Calculated properties

Calculations on NNb in P-62m with PBEsol yield a mean atomic volume of 11 A^3/atom. When NNb (Fm-3m) is measured, the volume is 10.50 Å³/atom (diffraction).